First-principles data

SCAN gives ordered Sn₀.₂₅Si₀.₂₅Ge₀.₅ in P3m1 an average DOS within approximately ±0.4 eV of the Fermi level of 0.062 states/eV per atom. PET-OMat-S+D3(BJ) (machine-learned potential) gives orthorhombic FeSe₂ a heat of formation of -0.46 eV/atom. Measurements on it find a formation enthalpy of -108.7 kJ/mol (powder, 298.15 K, assessed thermochemical data). WC predicts that ordered Mg₀.₂₅Cd₀.₇₅S in P4̄3m has an electron effective mass of 0.15 m0. LDA predicts that a sheet of GeSb2Se4 (two layers, parallel, Se over Sb) (remark: doubtful) has a vacuum work function of 4.81 eV. LDA predicts that ordered In₀.₅Ga₀.₅P₀.₅As₀.₅ in Pm (superlattice with a 1 + 1 repeat) has a theoretical band gap of 0.00 eV. PBE gives Mn6AgZnC2 in P4/mmm an average DOS within approximately ±0.4 eV of the Fermi level of 0.733 states/eV per atom, a spin polarization around the Fermi energy of -21.71 % and a maximum spin magnetic moment on a single atom of 2.634 Bohr magnetons. PBEsol gives HfWN₂ in P3̄m1 (remark: doubtful: it includes the strain energy of another functional's geometry) a heat of formation of -0.93 eV/atom. Stillinger-Weber (force field) predicts that CdHgZn2S2Se2 in P3m1 (1 + 1 superlattice) has a K_0 of 69 GPa. r2SCAN gives LaTeF in P6₃mc a heat of formation of -2.87 eV/atom. HSE03 gives a two-dimensional (2D) nanosheet of InTe (2L, θ = 0°, Te-over-hollow registry) (remark: doubtful) an EA of 3.83 eV. LDA gives AlAs in P63mc an average DOS within approximately ±0.4 eV of the Fermi level of 0.446 states/eV per atom. LAK predicts that ordered Mo₀.₅W₀.₅SiC₂ in P3m1 (superlattice with a 1 + 1 repeat) (remark: doubtful: it includes the strain energy of another functional's geometry) has a heat of formation of 0.31 eV/atom. LDA predicts that a two-dimensional (2D) nanosheet of HfSeTe (two monolayers stacked with a 180° twist, tellurium above hafnium) (remark: doubtful) has a vacuum work function of 5.17 eV. PET-OMAD-S (machine-learned potential) gives BaAuBi in P6₃/mmc a Voigt–Reuss–Hill shear modulus of 22.66 GPa, a Young's modulus E in the Hill approximation of 57.47 GPa, a C11 of 99.05 GPa, a C12 of 44.20 GPa, a C13 of 22.41 GPa and a C33 of 41.60 GPa. PBE+D3(BJ) gives a two-dimensional (2D) nanosheet of SnS₂ (bilayer, 0° twist, S atop Sn) a binding energy per unit area between the two layers of 0.283 J m-2. MACE-MPA-0 (machine-learned potential) predicts that InGa₂N₂Sb in Imm2 has an average volume per atom of 17.4 Å3/atom.